Simulation summary

NiPtSe2Br2 (space group P-3m1), temperature: 300 by r2SCAN+rVV10 (remark: without scattering by spins) => lattice thermal conductivity along the most conductive direction at 300 K (dispersion-corrected r2SCAN) 24.0 W m⁻¹ K⁻¹, isotropic average of the lattice thermal conductivity tensor at 300 K without isotopic disorder (phonon Boltzmann equation, r2SCAN meta-GGA) 16.89 W m⁻¹ K⁻¹, aa component of the lattice thermal conductivity tensor at 300 K (BTE with r2SCAN force constants) 24.01 W m⁻¹ K⁻¹, b-axis lattice thermal conductivity at 300 K from the Boltzmann transport equation with r2SCAN 24.01 W m⁻¹ K⁻¹, c-axis lattice thermal conductivity at 300 K from the Boltzmann transport equation with r2SCAN 0.59 W m⁻¹ K⁻¹
TlSbO₃ (space group P6₃22) by r2SCAN+rVV10 => lattice thermal conductivity along the most conductive direction at 300 K (dispersion-corrected r2SCAN) 4.6 W m⁻¹ K⁻¹
Sb₆Te₂Se (space group P-3m1), temperature: 300 by r2SCAN+rVV10 (remark: without scattering by electrons; metallic, and in good metals electrons carry most of the heat; the lattice part leaves out scattering by electrons, so may be too high) => lattice thermal conductivity along the most conductive direction at 300 K (dispersion-corrected r2SCAN) 5.4 W m⁻¹ K⁻¹, isotropic average of the lattice thermal conductivity tensor at 300 K without isotopic disorder (phonon Boltzmann equation, r2SCAN meta-GGA) 3.77 W m⁻¹ K⁻¹, aa component of the lattice thermal conductivity tensor at 300 K (BTE with r2SCAN force constants) 5.40 W m⁻¹ K⁻¹, b-axis lattice thermal conductivity at 300 K from the Boltzmann transport equation with r2SCAN 5.40 W m⁻¹ K⁻¹, c-axis lattice thermal conductivity at 300 K from the Boltzmann transport equation with r2SCAN 0.37 W m⁻¹ K⁻¹
MgBr₂ (space group P-3m1), temperature: 300 by r2SCAN+rVV10 => lattice thermal conductivity along the most conductive direction at 300 K (dispersion-corrected r2SCAN) 6.2 W m⁻¹ K⁻¹, isotropic average of the lattice thermal conductivity tensor at 300 K without isotopic disorder (phonon Boltzmann equation, r2SCAN meta-GGA) 4.49 W m⁻¹ K⁻¹, Γ_4ph/Γ_total of heat-carrying phonons at 300 K (r2SCAN, BTE) 9.0 %, r2SCAN BTE mean free path Λ_50 at 50% thermal conductivity accumulation at 300 K 17.4 nm, aa component of the lattice thermal conductivity tensor at 300 K (BTE with r2SCAN force constants) 6.21 W m⁻¹ K⁻¹, b-axis lattice thermal conductivity at 300 K from the Boltzmann transport equation with r2SCAN 6.21 W m⁻¹ K⁻¹
HfTe5 (space group Cmcm), temperature: 300 by r2SCAN+rVV10 (remark: without scattering by electrons) => lattice thermal conductivity along the most conductive direction at 300 K (dispersion-corrected r2SCAN) 4.1 W m⁻¹ K⁻¹, isotropic average of the lattice thermal conductivity tensor at 300 K without isotopic disorder (phonon Boltzmann equation, r2SCAN meta-GGA) 2.27 W m⁻¹ K⁻¹, aa component of the lattice thermal conductivity tensor at 300 K (BTE with r2SCAN force constants) 4.09 W m⁻¹ K⁻¹, b-axis lattice thermal conductivity at 300 K from the Boltzmann transport equation with r2SCAN 0.71 W m⁻¹ K⁻¹, c-axis lattice thermal conductivity at 300 K from the Boltzmann transport equation with r2SCAN 1.92 W m⁻¹ K⁻¹ [measured: thermal conductivity 0.41 W/(m K) (single crystal, along b, 295 K, time-domain thermoreflectance)]